At the SevenNet-l3i5 (machine-learned potential) level, Ni6As2P in P-6, #174 (+1.5% biaxial strain parallel to (0001)) shows a V/N of 12 Å³/atom. At the PET-OMAD-S (machine-learned potential) level, HfTi3AlN3 in P-6m2 shows a V/N of 12 Å³/atom. According to MACE-MPA-0 (machine-learned potential), TaMoCN in R3m has a V/N of 11 Å³/atom. At the PET-OMAD-S (machine-learned potential) level, Hf2TiN3 in C2/m, #12 (-1% strain applied along the [001] axis) shows a V/N of 11 Å³/atom. At the LDA level, YPdIn in F-43m, #216 shows a V/N of 23 Å³/atom. According to MS2, tetragonal PbTiO3 in P4mm (remark: doubtful: it relaxed to a cell whose proportions differ from the given one's by over 8%) has a V/N of 12 Å³/atom. When it is measured, the volume is 12.66 Å³/atom (90 K, diffraction). According to PBEsol, MgZn4O5 in R-3m, #166 (-1.5% biaxial strain parallel to (0001)) has a V/N of 9 Å³/atom. At the r2SCAN level, Sn2ZrTiO6 in Amm2, #38 (+1.5% biaxial strain parallel to (001)) shows a V/N of 14 Å³/atom.